MACE-MPA-0 (machine-learned potential) run on hexagonal BaCeN2 (No. 194) finished: average volume per atom = 19 Å³/atom
r²SCAN run on monoclinic Cd4ZnHgS3Te3 (No. 8) finished: mixing enthalpy with respect to Cm Cd4Hg2S3Te3 and Cm Cd4Zn2S3Te3 = -5.579 meV/atom
r²SCAN run on Sn3Se4, gallium at the tin position (Ga_Sn) (site 1 of 2) in a sheet, 1 in every 12 substituted (remark: doubtful: the cells may differ in a second way, such as a distortion that only some of them made, so their differences needn't come from the stated change) finished: work function = 5.4 eV
HSEsol run on V2Mo3Cr4 (P-3m1), (10-10) surface, 3.6 Å film finished: work function = 4.0 eV
DFT-LDA run on AcLaTl2Te3Se (Pm) (remark: doubtful: it includes the strain energy of another functional's geometry) finished: mixing enthalpy with respect to P2/m AcLaTl2Se4 and P2/m AcLaTl2Te4 = 9.843 meV/atom
GGA-PBEsol run on Y2MnSeS3 (R-3m) finished: average volume per atom = 24 Å³/atom
r2SCAN+D3(BJ) run on trigonal YSiTe3 (No. 162), sheet, 3L finished: conduction-band effective mass = 0.34 m_e
GGA-PBEsol run on rhombohedral Ba2Pt6SiAs(11-20) surface (No. 166), t_film = 6.7 Å finished: surface formation energy = 1.0 J/m²
PET-OMat-S (machine-learned potential) run on hexagonal Zr3CoNi2Al3(10-10) surface (No. 189), t_film = 17.6 Å finished: surface formation energy = 1.9 J/m²
HSEsol run on Rb2ZrCl4Br2 (C2/m) finished: calculated lowest direct band-gap energy E_dir = 4.502 eV [expt.: Rb2ZrCl4Br2 (alloy, Fm-3m): optical gap = 3.78 eV (optical band gap)]
r²SCAN run on monoclinic Ti4CO5(100) surface (No. 12), t_film = 6.1 Å (remark: doubtful) finished: near-Fermi-level density of states (DOS, window half-width ≈ 0.2 eV) = 0.385 states/eV per atom
DFT-LDA run on orthorhombic Hf5ZrC3N3 (No. 38), sulfur at the nitrogen position (S_N) (next to 5 Hf and 1 Zr), 16.7% S-doped finished: near-Fermi-level density of states (DOS, window half-width ≈ 0.4 eV) = 0.232 states/eV per atom
r²SCAN run on Sc6Al2CO (Fm-3m), neutral Al interstitial, 30-atom cell, from the pure elements finished: defect formation energy = 3.7 eV
GGA-PBEsol run on YPtNi (P-62m), (10-10) surface, 17.6 Å film finished: near-Fermi-level density of states (DOS, window half-width ≈ 0.2 eV) = 0.656 states/eV per atom
r²SCAN run on trigonal Cu2Al3 (No. 164), silicon at the aluminum position (Si_Al) (6-fold site), 1 in every 18 substituted finished: near-Fermi-level density of states (DOS, window half-width ≈ 0.4 eV) = 0.242 states/eV per atom
MACE-MPA-0+D3(BJ) (machine-learned potential) run on monoclinic SbSeCl (No. 11) finished: average volume per atom = 28 Å³/atom